DFT results

SnPbTi2O6 (I4mm) by DFT (PBEsol) (remark: doubtful: two programs disagree under PBEsol) => static relative permittivity 45
Cl1 Na1 (P4₂/mnm, no. 136) by DFT (r2SCAN) => static relative permittivity 3 [observed: Cl1 Na1 (Fm-3m): static permittivity 5.9]
Al1 O6 Sb2 Sc1 (R3m, no. 160), [11̄00], [0001] shear strain component = +1.5% by DFT (r2SCAN) => static relative permittivity 13
Ca1 Cl3 Li1 (R3c, no. 161) by DFT (PBEsol) => static relative permittivity 8
GaAl3P3As (Pmm2) by r²SCAN+D4 => static relative permittivity 10
Ba1 O8 Si2 Sr2 Zn1 (P3̄m1, no. 164), under biaxial strain of -1.5% in the (112̄0) plane by DFT (r2SCAN) => static relative permittivity 17
Ag1 Al2 Li1 S4 (I4̄2m, no. 121) by DFT (r2SCAN) => static relative permittivity 7
Cs1 K1 S1 Sb2 Se3 (P1, no. 1), under biaxial strain of -1.5% in the (001) plane by DFT (PBEsol) => static relative permittivity 16
N2 Si1 (Pa3̄, no. 205), under uniaxial strain of -2% in the [111] direction by DFT (r2SCAN) => static relative permittivity 10
Cs3 F4 Fr3 H2 (C2/m, no. 12) by DFT (r2SCAN) => static relative permittivity 9
As1 B1 Ba1 S4 (C2/m, no. 12) by DFT (r2SCAN) => static relative permittivity 13
N2 Se1 Th2 (P3̄m1, no. 164), under uniaxial strain of +1% in the [11̄00] direction by DFT (r2SCAN) => static relative permittivity 22
Sr2F2ClBr (P4mm) by DFT (PBEsol) => static relative permittivity 9
FrK2F3 (P-3m1) by DFT (r2SCAN) => static relative permittivity 7
Cd1 Cs1 Na1 O2 (C2/m, no. 12) by r²SCAN+D3(BJ) => static relative permittivity 11
Br6 Cs1 In2 Y1 (R3, no. 146) by DFT (PBEsol) => static relative permittivity 11
Cs3RbCu2P2 (Pm), -3.6% biaxial strain in the (100) plane, other dimensions held by DFT (PBEsol) (remark: doubtful) => static relative permittivity 13
Ge2 N2 O1 (Cmc2₁, no. 36), under uniaxial strain of +2% in the [010] direction by DFT (r2SCAN) => static relative permittivity 7
Ca2ZnPAs (Cmc21) by DFT (r2SCAN) => static relative permittivity 16
Cd1 Mg1 Te3 Zn1 (Cm, no. 8) by DFT (PBEsol) => static relative permittivity 10
Ga1 Li2 S4 Sc1 (I4̄, no. 82) by r²SCAN+D3(BJ)-ATM => static relative permittivity 7
Ag1 Mg1 Rb1 Te2 (I4̄m2, no. 119), under uniaxial strain of -0.5% in the [001] direction by DFT (r2SCAN) => static relative permittivity 10
Al6 As5 P1 (P3m1, no. 156) by DFT (PBEsol) (remark: doubtful: two programs disagree under PBEsol) => static relative permittivity 11
F6 Sr1 Th1 (Fm3̄m, no. 225) by DFT (r2SCAN) => static relative permittivity 5